PBEsol run on HfRuIrAl (F-43m) finished: volume = 15 Å³/atom
PBEsol run on nickel zinc arsenide NiZnAs (F-43m) finished: volume = 15 Å³/atom
BEEF-vdW run on lanthanum yttrium scandium antimonide LaYSc2Sb2 (Imma) finished: volume = 27 Å³/atom
r²SCAN run on Mg4SeTe3 (Cmmm) finished: volume = 25 Å³/atom
r²SCAN run on hafnium zirconate (P-4m2), superlattice, 1/1 stacking finished: volume = 11 Å³/atom
HISS run on Li2AgIn intermetallic (F-43m) finished: volume = 18 Å³/atom; vs observed: volume = 17.74 Å³/atom (diffraction)
rVV10 run on TiSn4S4Se6 (P3m1) finished: volume = 25 Å³/atom
rev-vdW-DF2 run on TaLiNaCsS4 (I-4), under 3 GPa finished: volume = 25 Å³/atom
GAM run on InAg2BS4 (I-4) finished: volume = 21 Å³/atom
r²SCAN+SOC run on Nb2MoTaTi2C6 (C2) finished: volume = 11 Å³/atom
PET-OMAD-S (machine-learned potential) run on magnesium iridium rhodium silicide Mg3Ir2RhSi3 (P-62m) finished: volume = 14 Å³/atom
r²SCAN+SOC run on mercury aluminum lead bromide HgAl2PbBr4 (C2/m) finished: volume = 34 Å³/atom
HSE06 run on Pb5CdSe3Te3 (P3m1) finished: volume = 31 Å³/atom
PET-OMat-S (machine-learned potential) run on 2H-carborundum (P63mc), uniaxial strain ∥ [1-100]: +0.8% finished: volume = 11 Å³/atom; vs observed: unstrained SiC (P63mc): volume = 10.34 Å³/atom (diffraction)
SevenNet-l3i5+D3(BJ) (machine-learned potential) run on Tl2H2TeSe (P-1) finished: volume = 27 Å³/atom
WC run on Hf2NbPt intermetallic (Fm-3m) finished: volume = 18 Å³/atom